Calculated properties

With r²SCAN, we obtain for monoclinic CoPtCu$_{10}$ (C2/m) (at 3 gigapascals) a density of states within about 0.4 eV of the Fermi level of 0.337 states/eV per atom, a spin polarisation near the Fermi level of -13.19 % and a largest spin moment on one atom of 1.889 μB.
Calculations on RuIrGeSi (Cmmm) with LDA yield a density of states within about 0.2 eV of the Fermi level of 0.477 states/eV per atom.
Calculations on IrCuZnAl (I-4m2) with r²SCAN yield a volume of 13.2 Å³ per atom.
Calculations on tetragonal ordered HfSiTe$_{0.5}$Se$_{0.5}$ (P4mm) with LDA+SOC yield a density of states within about 0.2 eV of the Fermi level of 0.091 states/eV per atom.
Calculations on orthorhombic Ti$_5$Pt$_3$ (Cmmm) with PBEsol yield a density of states within about 0.2 eV of the Fermi level of 1.277 states/eV per atom.
Calculations on Co2AlGe2 (P-3m1) with PET-OMat-S (machine-learned potential) yield a bulk modulus of 141 GPa.
With r²SCAN, we obtain for tetragonal TiSi$_2$C$_3$ (I-4m2) (uniaxial strain ∥ [001]: +1.5%) a volume of 11.3 Å³ per atom.
Calculations on rhombohedral Pb$_3$Sn$_2$S$_2$Se$_3$ (R3m) (biaxial ε$_∥$ = -0.5%, (11-20) plane) with r²SCAN (remark: without LO-TO splitting) yield a highest zone-center phonon of 223 cm⁻¹.
Calculations on monoclinic Sc$_3$Se$_2$P$_2$ (C2/m) with SevenNet-l3i5 (machine-learned potential) yield a volume of 21.9 Å³ per atom.
Calculations on tetragonal Hf$_4$PdGa (I422) with PBEsol yield a bulk modulus of 136 GPa.
Calculations on TiMnRhGe (F-43m) (-0.8% biaxial strain in the (001) plane) with HSE06 yield a calculated band gap of 1.00 eV.
With PET-OMAD-S (machine-learned potential), we obtain for cubic Mg$_3$BeSe$_4$ (P-43m) a volume of 23.5 Å³ per atom.
Calculations on rhombohedral ordered Ga$_{0.75}$Al$_{0.25}$As$_{0.75}$Sb$_{0.25}$ (R3m) with HSE06 yield a volume of 24.4 Å³ per atom.
Calculations on chalcopyrite CuGaSe2 (I-42d) (+0.8% uniaxial strain along [100]) with r²SCAN yield a volume of 21.9 Å³ per atom. Experiment gives unstrained CuGaSe2 (I-42d) a volume of 21.76 Å³/atom (293 K, diffraction).
With HSE12s, we obtain for wolframite-type indium tantalate (biaxial ε$_∥$ = -1%, (001) plane) (remark: without LO-TO splitting) a highest zone-center phonon of 865 cm⁻¹. Experimentally, unstrained InTaO4 (P2/c) has a highest zone-centre phonon of 829 cm⁻¹ (powder, Raman scattering).
With PBEsol, we obtain for LiBeP (P4/nmm) (-0.75% uniaxial strain along [001]) (remark: without LO-TO splitting) a highest zone-center phonon of 628 cm⁻¹.
Calculations on monoclinic HgTeSeS (C2/m) with HSE06+D3 yield a mean distance from Se to its 3 nearest neighbours of 2.685 Å and a mean distance from S to its 3 nearest neighbours of 2.590 Å.
With HSE06, we obtain for orthorhombic Rb$_2$PdOSe (Imm2) a lattice constant a of 3.411 Å, a lattice constant b of 9.978 Å, a lattice constant c of 7.122 Å, a density of 5.101 g/cm³, a mean distance to the nearest neighbour of 2.488 Å and a shortest distance from Pd to its first shell of neighbours of 2.169 Å.
With r²SCAN, we obtain for monoclinic RbNaMgO$_2$ (C2/c) (at 5 gigapascals) a volume of 14.7 Å³ per atom.
Calculations on tetragonal MgHfPd (P4/nmm) with SevenNet-l3i5 (machine-learned potential) yield a volume of 19.0 Å³ per atom.
With PBEsol, we obtain for monoclinic Sr$_2$TaNbO$_7$ (Cm) (biaxial ε$_∥$ = -3%, (001) plane) a calculated band gap of 4.21 eV.
With BEEF-vdW, we obtain for KSbS2 (P-3m1) a lowest optical phonon at the zone centre (negative if imaginary) of -26.56 cm⁻¹.
With HSE06, we obtain for rhombohedral Sn$_3$CSi (R3m) a density of states within about 0.2 eV of the Fermi level of 0.171 states/eV per atom.
Calculations on cubic ordered Ga$_{0.25}$Al$_{0.75}$As (P-43m) with revTPSS yield a volume of 22.9 Å³ per atom.